Within HSE06, MgIn2N2 [R-3m] is found to have a calculated least direct gap of 1.13 eV.
Rh2O3(II) was studied in DD-r²SCANH with spin-orbit coupling, where its excess of the least direct gap over the band gap by DD-r2SCANH equals 0.00 eV.
In experiments on LiTaO3 (R3c), the size of the birefringence is 0.006 (single crystal, at 589 nm) and the refractive index is 2.176 (single crystal, n0). Within r²SCANh, of the electrons alone, at long wavelengths, LiNbO3-type LiTaO3 is found to have a birefringence of 0.002 and a refractive index of 2.097.
rock-salt ScSe [Fm-3m, no. 225] was studied in r2SCAN, where its resistivity at 300 K of a square wire 8 nm wide in r2SCAN equals 62.6 μΩ cm.
The (10-1) surface of Sb(N3)Cl4 [P21/c] was studied in r²SCAN+rVV10, where its surface energy equals 0.11 J/m2.
The (10-2) surface of K2TiHF7 [P21/m] was studied in r²SCAN+U+rVV10, where its surface energy equals 0.28 J/m2.
Within r²SCANh, Zn2BeO3 [Cmc21, no. 36] is found to have a calculated least direct gap of 3.64 eV, a density of 5.32 g/cm³ and an energy above competing phases of 22 meV/atom.
Ag2CdSnSe3S [Pc, no. 7] was studied in r²SCAN+rVV10, where its shear modulus equals 11 GPa and its Young's modulus equals 31 GPa.
CuPt-ordered InGaP2 (gap: HSE06, wavelength: 589, thickness: 500) was studied in r2SCAN, where its calculated Kane energy of the transition across the least direct gap equals 4.12 eV.
The (120) surface of EuRuB4 [Pbam] was studied in r2SCAN, where its surface energy equals 2.33 J/m2.
In the lab, LiGaTe2 (I-42d) shows a highest zone-centre phonon of 340 cm⁻¹ (Raman and infrared spectra). Within r²SCANh, chalcopyrite LiGaTe2 (remark: without LO-TO splitting) is found to have a highest zone-center phonon frequency of 311 cm-1.
Within r2SCAN, CaPt3B [P4mm, no. 99] is found to have a density of 13.45 g/cm³, a cohesive energy of 5.84 eV/atom and a states at Fermi level of 0.31 per eV per atom.
In experiments on BaCr2O4 (orthorhombic), the density is 4.9 g/cm³. Within r2SCAN, BaCr2O4 [Pmmn] is found to have a density of 5.40 g/cm³, an energy above competing phases of -60 meV/atom and a cohesive energy of 5.54 eV/atom.
Y3CoO6 [Cmc21, no. 36] was studied in r2SCAN, where its shear modulus equals 60 GPa and its Young's modulus equals 158 GPa.
the CaMg3GeN4 (20-1) surface [Cm, no. 8] was studied in r2SCAN, where its surface energy equals 1.47 J/m2.
Rb2Sc2In2O7 [P-31m, no. 162] was studied in HSE06, where its calculated least direct gap equals 4.21 eV.
Within r²SCAN+rVV10, AgGa3As2Te2 [P-4m2, no. 115] is found to have a lattice thermal conductivity along a at 300 K by the Boltzmann equation in r2SCAN of 3.17 W/(m K), a lattice thermal conductivity along b at 300 K by the Boltzmann equation in r2SCAN of 3.17 W/(m K), a lattice thermal conductivity along c at 300 K by the Boltzmann equation in r2SCAN of 0.96 W/(m K), a free path beyond which half of the heat is carried at 300 K by the Boltzmann equation in r2SCAN of 14.1 nm, a mean lattice thermal conductivity with one isotope of each element at 300 K by the Boltzmann equation in r2SCAN of 2.46 W/(m K) and a share of the heat-carrying phonons' scattering that is by four-phonon collisions at 300 K by the Boltzmann equation in r2SCAN of 24.3 %.
Within r2SCAN, CaZrN2 [R-3m] is found to have a density-of-states mass of the electrons of 0.86 mₑ, a density-of-states mass of the holes of 0.89 mₑ, an electrons' least distance to the next band, among the states near their edge of 4.23 eV, an electron mass in the lightest direction of 0.31 mₑ, an electron mass in the heaviest direction of 0.32 mₑ and a distance from the electrons' edge to the other spin's of 0.00 eV.
Within r2SCAN, the Li3ScO3 (11-23) surface [R-3, no. 148] is found to have a surface energy of 0.82 J/m2.
The (110) surface of Tm4RhAg [F-43m] was studied in r2SCAN, where its work function equals 3.29 eV.
scheelite-type BiAsO4 (temperature: 300) was studied in Boltzmann equation in the hybrid HSE06, where its mean lattice thermal conductivity at 300 K by the Boltzmann equation in HSE06 equals 2.02 W/(m K), its lattice thermal conductivity in its worst direction at 300 K by the Boltzmann equation in HSE06 equals 1.47 W/(m K), its ratio of the best direction's lattice thermal conductivity to the worst's at 300 K by the Boltzmann equation in HSE06 equals 1.55, its mean width of the phonons, as a share of their frequency, at 300 K by the Boltzmann equation in HSE06 equals 3.60 % and its share of the lattice thermal conductivity that is tunnelling between modes at 300 K by the Boltzmann equation in HSE06 equals 18.55 %.
CsAlO2 [Fd-3m, no. 227] was studied in an optimally tuned hybrid (PBE-based), where its tuned share of exact exchange at short range equals 32.4 % and its spread of the Wannier function that it's tuned on equals 2.12 Å².
Within r2SCAN, the PbDy2Te4 (001) surface [P2/m, no. 10] is found to have a surface energy of 0.18 J/m2.
Na4SnO4 [P-1, no. 2] was studied in HSE06, where its calculated least direct gap equals 3.79 eV.
V8GaC4 [C2/m] was studied in r2SCAN, where its volume equals 11.1 Å³/atom.
Within r2SCAN, TbScAgGa3 [P3m1, no. 156] is found to have a width of the hyperbolic range of photon energy of 0.04 eV, a chroma C* of 5, a lightness L* of 80.6, a redness a* of -1, a yellowness b* of 4 and a least plasma energy over polarisations of 1.57 eV.
TaRhSn [F-43m] was studied in strained cells' stresses (r²SCAN), where its longitudinal modulus, as AMSET was given it equals 283 GPa.
Within r2SCAN, Pt3Si4 [C2/m, no. 12] is found to have a mean ε2 of the transitions between bands from 800 to 2500 nm of 24.6, a mean absorption of a small sphere in water from 700 to 1350 nm of 7.0 μm² per μm³ and a mean absorption of a small sphere in water from 400 to 700 nm of 19.6 μm² per μm³.
Within r2SCAN, Sr3Pt4Cd7 [C2/m] is found to have a calculated band gap of 0.00 eV.
NaLuO2 [R-3m, no. 166] (temperature: 300) was studied in Boltzmann equation in the hybrid HSE06, where its mean lattice thermal conductivity at 300 K by the Boltzmann equation in HSE06 equals 9.92 W/(m K), its lattice thermal conductivity in its worst direction at 300 K by the Boltzmann equation in HSE06 equals 4.34 W/(m K), its ratio of the best direction's lattice thermal conductivity to the worst's at 300 K by the Boltzmann equation in HSE06 equals 2.93, its mean width of the phonons, as a share of their frequency, at 300 K by the Boltzmann equation in HSE06 equals 2.45 % and its share of the lattice thermal conductivity that is tunnelling between modes at 300 K by the Boltzmann equation in HSE06 equals 1.90 %.
AsPO5 [P212121] was studied in r2SCAN, where its lattice thermal conductivity along a at 300 K by the Boltzmann equation in r2SCAN equals 16.05 W/(m K), its lattice thermal conductivity along b at 300 K by the Boltzmann equation in r2SCAN equals 5.48 W/(m K), its lattice thermal conductivity along c at 300 K by the Boltzmann equation in r2SCAN equals 7.59 W/(m K), its free path beyond which half of the heat is carried at 300 K by the Boltzmann equation in r2SCAN equals 41.7 nm, its mean lattice thermal conductivity with one isotope of each element at 300 K by the Boltzmann equation in r2SCAN equals 9.75 W/(m K) and its share of the heat-carrying phonons' scattering that is by four-phonon collisions at 300 K by the Boltzmann equation in r2SCAN equals 10.0 %.
Within the Bethe-Salpeter equation (on r²SCAN's bands), Ag3NSeO3 [R3c, no. 161] is found to have a binding energy of the lowest singlet exciton by the Bethe-Salpeter equation of 0.200 eV, a height of the lowest singlet exciton above the lowest triplet of 50.3 meV and a separation of the lowest singlet from the first that isn't dark of 0.000 meV.